Calculated properties

crystal; symmetry; case; theory; remark; result; measured
RuLa2CaO6; P21/c; -; r²SCAN; -; maximum local spin moment 1.308 μB; -
Mo2W3NbC3; P3m1; neutral v_W center (site 3 of 3), 36-atom supercell, referenced to the pure elements; SevenNet-0 (machine-learned potential); -; ΔE_f 2.39 eV; -
Hf2Zr2S3O3; Cm; -; MACE-MPA-0 (machine-learned potential); -; bulk elastic modulus 78 GPa; -
Pt2Si3; P63/mmc; Ti substituting for Si (4-fold site), 1 in 18; PBEsol; -; ΔE_sub -0.42 eV; -
Hf2VC3; P-3m1; N substituting for C (next to 3 Hf and 3 V), 1 in 12; HSE06; -; near-Fermi-level density of states (DOS, window half-width ≈ 0.4 eV) 0.245 states/eV per atom; -
Cu3Au-type InPt3; -; Ir_Pt center, substitution level 1/24; PBEsol; -; near-Fermi-level density of states (DOS, window half-width ≈ 0.4 eV) 0.706 states/eV per atom; -
Ag3MnF7; Cm; (010) surface, 10.6 Å film; HSE06; -; maximum local spin moment 2.698 μB; -
Ga5NbSe9; P1; pair in the far arrangement; SCAN+rVV10; -; "total spin magnetic moment of the cell 4 μB; maximum local spin moment 1.345 μB"; -
Cu4Sc3Si2; P-62m; -; PBEsol; -; near-Fermi-level density of states (DOS, window half-width ≈ 0.4 eV) 0.536 states/eV per atom; -
ordered W0.75Mo0.25Se1.5Te0.5; Imm2; -; r²SCAN+rVV10; -; "computed width of the largest electronic gap close to E_F 0.906 eV; computed occupied-unoccupied gap 0.906 eV"; -
Tl2MgSiTe3Se; Cm; -; PET-OMat-S (machine-learned potential); -; formation energy per atom -0.47 eV atom⁻¹; -
Co7Ti4Ge6; Im-3m; neutral H_i center, 34-atom supercell, referenced to the pure elements; MS1; doubtful: it includes the strain energy of another functional's geometry; ΔE_f 0.47 eV; -
Sc8CN3S3; R-3m; neutral v_S center, 30-atom supercell, referenced to the pure elements; r²SCAN; -; ΔE_f 4.41 eV; -
NiY2P; Amm2; -; PBEsol; -; formation energy per atom -1.03 eV atom⁻¹; -
Fe2UB6; Immm; Se_B center (3-fold site), substitution level 1/18; HSE06; doubtful: it includes the strain energy of another functional's geometry; ΔE_sub 4.37 eV; -
La3Pt2Si4; C2/m; (110) surface, 7.8 Å film; vdW-DF-cx; -; work function φ 3.24 eV; -
ordered Sb2Te0.5Se2.5; Cm; -; r²SCAN+D3(BJ); -; "G_H 20.90 GPa; E_VRH 51.76 GPa; E_mix (ref. Sb2Te3 and Sb2Se3, both R-3m) -2.342 meV per atom; Hill-averaged Poisson ratio 0.238"; -
cubic double perovskite ReCaBa2O6; -; Rb_Ba center, substitution level 1/8; r²SCAN+SOC; -; near-Fermi-level density of states (DOS, window half-width ≈ 0.4 eV) 0.387 states/eV per atom; -
NbVO4; P-421m; -; vdW-DF; -; net spin moment 0.33 μB per atom; -
Bi4In2Ba3; C2/m; -; r²SCAN; -; volume 39.2 Å^3/atom; -
double perovskite lanthanum zinc titanate; -; (010)-oriented surface, film thickness 11.2 Å; BEEF-vdW; -; electron affinity (EA) 3.03 eV; -
ordered Ge0.5625Si0.4375; R3m; neutral v_Ge center (site 6 of 9), 48-atom simulation cell, Ge-rich chemical potentials; PBEsol; doubtful; ΔE_f 2.11 eV; -
VGa4O8; C2/m; Sn_Ga center (4-fold site), substitution level 1/8; LDA; doubtful: it includes the strain energy of another functional's geometry; ΔE_sub 2.10 eV; -
ordered MgIn0.5Ga0.5; P4/mmm; neutral v_Ga center, 32-atom supercell, referenced to the pure elements; HSE06; doubtful: it includes the strain energy of another functional's geometry; ΔE_f 0.64 eV; -
CuAuMgO4; Imma; Ca_Mg center, substitution level 1/4; r²SCAN; -; ΔE_sub -0.79 eV; -
PtNiPb2O6; R3; neutral O vacancy (site 2 of 2), 40-atom cell; HSE12; not the ground state; "total spin magnetic moment of the cell 8 μB; maximum local spin moment 1.767 μB"; -
BiInCuCo; Pmc21; (010)-oriented surface, film thickness 5.5 Å; PBEsol; -; net spin moment 0.16 μB per atom; -
ZrSHCl; R3m; atomically thin sheet, layer number N = 1; HSE06+D3; -; cleaving energy 0.29 J/m^2; -
ordered NbMoS1.5Se2.5; Cm; -; HSE06+D3(BJ); doubtful: it includes the strain energy of another functional's geometry; formation energy per atom -0.97 eV atom⁻¹; -
Co6Cr2MnGe3; C2/m; -; r²SCAN; -; net spin moment 1.08 μB per atom; -
copper bismuth oxide (Bi2CuO4); I4/mmm; (100)-oriented surface, film thickness 3.9 Å; r²SCAN; -; work function φ 4.70 eV; Bi2CuO4 (P4/ncc): work function = 5.79 eV (film, UPS secondary-electron cutoff)
CsNaCuP; P21/m; Se substituting for P, 1 in 8; r²SCAN; doubtful; ΔE_sub -0.43 eV; -